Calculated properties

- Fe2 S4 Sn1 (Pnma, No. 62): DFT-HSE06 calculated band gap 2.09 eV
- ilmenite-type MgSnO₃ (0001) (R3̄, No. 148): DFT-r2SCAN VBM depth below vacuum 6.22 eV
- Lu2 Mo1 O6 (C2/c, No. 15): an optimally tuned hybrid with spin-orbit coupling calculated band gap 4.06 eV
- Ir3 Sc4 (R3̄m, No. 166): r2SCAN+D4 width of the photon-energy interval showing hyperbolic behaviour 0.00 eV, chroma in the L*a*b* color space 17, CIE L* 79, a* (+ red, − green) -1, b* (yellowness/blueness) 17, minimum ħω_p over polarizations 3.61 eV
- olivine-type Ca₂GeS₄: DFT-HSE06 calculated minimum direct band gap 3.75 eV, calculated band gap with SOC 3.68 eV
- Al1 B2 Bi1 O6 (R3̄, No. 148): HSEsol calculated minimum direct band gap 5.77 eV, calculated density 5.89 g/cc, energy relative to the most stable decomposition products 30 meV atom⁻¹
- Y4Ni3Ge (Pmm2): revTPSS volume 20.5 A^3/atom
- BaTh3As4 (P63/mmc), (0001) surface: r2SCAN+rVV10 surface energy σ 1.12 J/m2
- H4 Pd1 Pr1 (Cmcm, No. 63): DFT-HSE06 calculated density 6.81 g/cc, energy relative to the most stable decomposition products -17 meV atom⁻¹
- Ca1 F2 O8 P2 V2 (C2, No. 5): r2SCAN+U modulus of rigidity 42 GPa, modulus of elasticity 109 GPa
- Cr1 Ga1 O3 (C2/c, No. 15): DFT-r2SCAN volume 10.5 A^3/atom
- Tb2SnSe4 (P2/m): DFT-HSE06 (remark: 4f levels left out) calculated band gap 1.57 eV
- CsTbTe4 (P4/nbm): DFT-HSE06 lattice thermal conductivity along the most conductive direction at room temperature from the Boltzmann transport equation with HSE06 1.22 W m-1 K-1
- Al1 Ge1 P1 (P3m1, No. 156): DFT-HSE06 volume 21.4 A^3/atom
- Cu5 Ge1 Zn2 (I4/mmm, No. 139): DFT-r2SCAN modulus of rigidity 38 GPa, modulus of elasticity 103 GPa
- FeSi-type TcSi (201): DFT-r2SCAN surface energy σ 2.53 J/m2
- Cd1 Ga1 S1 Sb1 (R3m, No. 160): strained cells' stresses (r2SCAN+rVV10) P-wave modulus M as provided to AMSET 92 GPa
- K2 Mo3 O12 Th1 (C2/c, No. 15): DFT-r2SCAN ΔHf -2.57 eV atom⁻¹
- Li2SrSiTe4 (I-42m): Boltzmann equation in r2SCAN off-diagonal share of the lattice thermal conductivity at room temperature from r2SCAN Boltzmann transport 6.54 %, κL,max/κL,min at room temperature (r2SCAN, BTE) 1.31, lowest principal lattice thermal conductivity at room temperature from the phonon Boltzmann equation with r2SCAN force constants 1.08 W m-1 K-1, mean phonon Γ/ω at room temperature (r2SCAN BTE) 2.67 %, avg. lattice thermal conductivity (LTC) at room temperature with the r2SCAN meta-GGA 1.3 W m-1 K-1
- scheelite SrWO₄ (I4₁/a, No. 88): DFT-HSE06 ΔHf -2.69 eV atom⁻¹; vs measured: formation enthalpy = -1639 kJ/mol (298 K, Barin's thermochemical tables)
- Cr2 O7 Rb2 (C2/c, No. 15): DFT-HSE06 calculated minimum direct band gap 4.32 eV, calculated band gap with SOC 4.31 eV
- Ho3 Pt4 (R3̄, No. 148): DFT-r2SCAN r2SCAN-calculated λ × mean-squared phonon energy 25 meV², logarithmic average phonon frequency ω_log in r2SCAN 7.6 meV, depairing current density Jd of the defect-free crystal 0.00 MA/cm²
- Ga1 Mo1 Ru1 Zr3 (P3m1, No. 156): DFT-r2SCAN magnetic moment per atom 0.00 μ_B/atom
- Ag1 O8 Ta3 (Ibam, No. 72): DFT-HSE06 calculated minimum direct band gap 3.80 eV, calculated band gap with SOC 3.75 eV, calculated density 9.74 g/cc, energy relative to the most stable decomposition products 21 meV atom⁻¹